Crystal  Space group  Functional  Enthalpy of formation [eV/atom]  measured
RhAs3  Im-3  r²SCAN+rVV10  -0.50  -
Li2GeF6  P-31m  r²SCAN+D4  -2.98  -
CsAuTe  Pmma  r²SCAN+rVV10  -0.79  -
LiLa<sub>2</sub>FeO<sub>6</sub>  R-3, No. 148  DFT (r2SCAN)  -2.78  -
LiFeIr2  P4/mmm  DFT (r2SCAN)  -0.12  -
Ru3Rh3Ge8  C2  DFT (PBEsol)  -0.43  -
half-Heusler YbNiSb  -  DFT (r2SCAN)  -0.77  -
NaMgAs  P4/nmm  hybrid DFT (HSE06)  -0.73  -
LiAgO  Cmme  DFT (r2SCAN)  -1.05  -
monoclinic silver telluride  -  hybrid DFT (HSE06)  -0.16  formation enthalpy = -36 kJ/mol (298.15 K)
Na<sub>2</sub>PdAs<sub>2</sub>  Cmcm, No. 63  r²SCAN+rVV10  -0.50  -
GeBrF5  C2/c  r²SCAN+rVV10  -1.96  -
ZrMnGe  Pnma, No. 62  DFT (r2SCAN)  -0.71  -
CaTi<sub>2</sub>O<sub>4</sub>  Cmcm, No. 63  DFT (r2SCAN)  -3.25  -
SrAu2  P6/mmm  r²SCAN+rVV10  -0.74  -
L12 YPt<sub>3</sub>  -  DFT (PBEsol)  -0.99  formation enthalpy = -347.6 kJ/mol (direct synthesis calorimetry)